## tetragonal YTiO₃Cl (space group P4/nmm)
r²SCAN results
ρ_calc: 4.36 g/cm³
ΔE vs. competing phases: 208 meV atom⁻¹
E_coh per atom: 6.30 eV atom⁻¹

## hexagonal InTe (space group P6₃/mmc)
DFT-LDA results
volume per atom: 33.8 Å³ per atom
observed: InTe (Fm-3m): volume 29.22 Å³/atom (diffraction)

## RbPb3O3F3 (space group R3)
r2SCAN+rVV10 results
ρ_calc: 7.28 g/cm³
ΔE vs. competing phases: 135 meV atom⁻¹
E_coh per atom: 3.95 eV atom⁻¹

## Nb2GeB2 (space group P-6m2)
r²SCAN results
net magnetic moment μ: 0.00 μ_B/atom